{"formula": "ScSiGeTaO₈", "sg": "I-4m2", "case": "+1.6% biaxial strain in the (001) plane", "xc": "r2SCAN", "out-of-plane strain normal to (001) [%]": -0.968}
{"formula": "Ti₃Nb₃Au₂", "sg": "R32", "xc": "r2SCAN", "density of states within about 0.2 eV of the Fermi energy [states/eV per atom]": 0.619}
{"formula": "VCu2Ge", "sg": "I4/mmm", "xc": "LDA", "theoretical electronic band gap [eV]": 0.0}
{"formula": "Cr2Al", "sg": "P-3m1", "case": "spins parallel", "xc": "PBEsol", "unit-cell edge length a [Å]": 4.058, "c-axis lattice parameter [Å]": 2.525, "mass density [g/cm3]": 6.040, "average nearest-neighbor distance [Å]": 2.450, "experimental value": "Cr2Al (I4/mmm): density 5.633 g/cm³ (X-ray)"}
{"formula": "YGeTaO₆", "sg": "P-31m", "xc": "r2SCAN", "remark": "doubtful", "hole effective mass m_h* harmonically averaged over directions [m_0]": 3.901}
{"formula": "Mo₂Zn₂C", "sg": "P6₃/mmc", "xc": "PET-OMAD-S (machine-learned potential)", "second-order elastic constant C11 [GPa]": 167.4, "second-order elastic constant C12 [GPa]": 69.65, "second-order elastic constant C13 [GPa]": 99.44, "second-order elastic constant C33 [GPa]": 257.0, "second-order elastic constant C44 [GPa]": -2111}
{"formula": "Mn₂Fe₃Co₃", "sg": "R-3m", "xc": "MEAM (force field)", "cell volume per atom [Å3/atom]": 12}
{"formula": "YbMn₂Ge₂", "sg": "I4/mmm", "xc": "PBEsol+SOC", "remark": "not the ground state; 4f moments left out", "density of states within about 0.2 eV of the Fermi energy [states/eV per atom]": 0.613, "highest spin magnetic moment among all atomic sites [μ_B]": 2.096, "highest atom-resolved orbital moment m_L in absolute value [μ_B]": 0.022, "experimental value": "ordered moment 3.03 μB (for Mn, at 10 K, by neutron diffraction, on a powder)"}